{"formula": "LuPdAl", "sg": "Pnma, no. 62", "case": "ε_[001] = +3%, uniaxial", "xc": "HSE06", "density of states within about 0.4 eV of the Fermi energy [states/eV per atom]": 0.351, "elastic strain energy [meV per atom]": 3.852, "uniaxial normal stress (compression negative) [GPa]": 2.171}
{"formula": "ZrNbZn6", "sg": "Amm2, no. 38", "xc": "PBEsol", "density of states within about 0.4 eV of the Fermi energy [states/eV per atom]": 0.514}
{"formula": "Pd12In3Sn", "sg": "P4/mmm, no. 123", "case": "lattice fixed to that of Ag12In3Sn", "xc": "vdW-DF2", "density of states within about 0.4 eV of the Fermi energy [states/eV per atom]": 0.840}
{"formula": "NpAlGa", "sg": "P6/mmm, no. 191", "case": "40% unlike-species pairs, P6/mmm ordering", "xc": "PBEsol+SOC", "density of states within about 0.4 eV of the Fermi energy [states/eV per atom]": 1.354, "highest spin magnetic moment among all atomic sites [μB]": 3.057, "maximum absolute local orbital moment [μB]": 2.430, "energy relative to the P6/mmm ordering with 20% unlike pairs [meV per atom]": -0.486}
{"formula": "molybdenum(IV) selenide", "sg": "Pa-3, no. 205", "xc": "PBEsol", "density of states within about 0.4 eV of the Fermi energy [states/eV per atom]": 0.620, "spin polarisation near the Fermi level [%]": -12.37, "Voigt–Reuss–Hill shear modulus [GPa]": 49.53, "E_VRH [GPa]": 128.9, "elastic modulus C11 [GPa]": 204.6, "elastic modulus C12 [GPa]": 59.98}
{"formula": "Sr2AgHgBi2", "sg": "P3m1, no. 156", "xc": "r2SCAN+rVV10+SOC", "density of states within about 0.4 eV of the Fermi energy [states/eV per atom]": 0.232}
{"formula": "Zr3VTa6Si8", "sg": "P1, no. 1", "xc": "PBEsol", "density of states within about 0.4 eV of the Fermi energy [states/eV per atom]": 0.492, "spin polarisation near the Fermi level [%]": 7.44}
{"formula": "CuSnSiP3", "sg": "Cm", "xc": "WC", "density of states within about 0.4 eV of the Fermi energy [states/eV per atom]": 0.182}
{"formula": "Ag3Mn3VS8", "sg": "R-3m, no. 166", "case": "(0001) plane strained biaxially by +1.5%", "xc": "BEEF-vdW", "density of states within about 0.4 eV of the Fermi energy [states/eV per atom]": 0.487, "spin polarisation near the Fermi level [%]": 41.05, "highest spin magnetic moment among all atomic sites [μB]": 3.533}
{"formula": "Fe8Al2Si", "sg": "C2/m", "case": "spins ferromagnetic", "xc": "PBEsol", "density of states within about 0.4 eV of the Fermi energy [states/eV per atom]": 1.011, "spin polarisation near the Fermi level [%]": 31.72, "highest spin magnetic moment among all atomic sites [μB]": 2.014}
{"formula": "TaMoRu2Ni2Si6", "sg": "Cm, no. 8", "case": "ε_[001] = +3%, uniaxial", "xc": "LAK", "density of states within about 0.4 eV of the Fermi energy [states/eV per atom]": 0.319}
{"formula": "tin ditelluride", "sg": "P-6m2, no. 187", "xc": "r2SCAN-L", "remark": "doubtful", "density of states within about 0.4 eV of the Fermi energy [states/eV per atom]": 0.552}
{"formula": "CoAlSi", "sg": "Pnma, no. 62", "xc": "optPBE-vdW", "density of states within about 0.4 eV of the Fermi energy [states/eV per atom]": 0.462}
{"formula": "GaAl2N2As", "sg": "P3m1", "case": "+0.75% biaxial strain in the (10-10) plane", "xc": "r²SCAN", "density of states within about 0.4 eV of the Fermi energy [states/eV per atom]": 0.116, "elastic strain energy [meV per atom]": 0.990, "mean biaxial stress (tension positive) [GPa]": 1.719}
{"formula": "La3CeCu2O8", "sg": "Amm2, no. 38", "case": "under 2 GPa pressure", "xc": "PBEsol", "remark": "doubtful: the average over energy may be far from the value at the Fermi level itself, and can even change the other way", "density of states within about 0.4 eV of the Fermi energy [states/eV per atom]": 0.799}
{"formula": "Au3Ni5", "sg": "I-4m2, no. 119", "case": "treated as non-magnetic", "xc": "HSE06", "density of states within about 0.4 eV of the Fermi energy [states/eV per atom]": 0.782}
{"formula": "C13H6Se12", "sg": "P-1, no. 2", "case": "lattice fixed to that of C13H6S12", "xc": "PBEsol+D3(BJ)", "density of states within about 0.4 eV of the Fermi energy [states/eV per atom]": 0.074}
{"formula": "NpNi2", "sg": "R-3m, no. 166", "case": "ε_[0001] = +1%, uniaxial", "xc": "PBEsol", "density of states within about 0.4 eV of the Fermi energy [states/eV per atom]": 1.946}
{"formula": "Zr4NiGa", "sg": "P4/mcc, no. 124", "case": "under 12 GPa pressure", "xc": "r2SCAN+rVV10", "density of states within about 0.4 eV of the Fermi energy [states/eV per atom]": 1.041}
{"formula": "HfTiZr2O2", "sg": "P1", "case": "at 1.5 GPa", "xc": "mBEEF", "density of states within about 0.4 eV of the Fermi energy [states/eV per atom]": 0.320}
{"formula": "L10 PtFe", "sg": "P4/mmm", "case": "+1.6% biaxial strain in the (001) plane, other dimensions held", "xc": "optB88-vdW", "remark": "not the ground state", "density of states within about 0.4 eV of the Fermi energy [states/eV per atom]": 1.346, "highest spin magnetic moment among all atomic sites [μB]": 2.956, "experiment": "PtFe (P4/mmm): ordered moment 2.8 μB (for Fe, by neutron diffraction, on a bulk sample)"}
{"formula": "HfCoGe", "sg": "Pnma", "case": "+1.2% biaxial strain in the (001) plane", "xc": "r²SCAN", "remark": "doubtful: the average over energy may be far from the value at the Fermi level itself, and can even change the other way", "density of states within about 0.4 eV of the Fermi energy [states/eV per atom]": 0.658}
{"formula": "Sc6SnGeSe4", "sg": "C2/m, no. 12", "case": "lattice fixed to that of Sc6SnGeS4", "xc": "r2SCAN+rVV10", "density of states within about 0.4 eV of the Fermi energy [states/eV per atom]": 0.423}
{"formula": "Ta4Ru2NiAl9", "sg": "P4mm", "xc": "r²SCAN", "density of states within about 0.4 eV of the Fermi energy [states/eV per atom]": 0.628}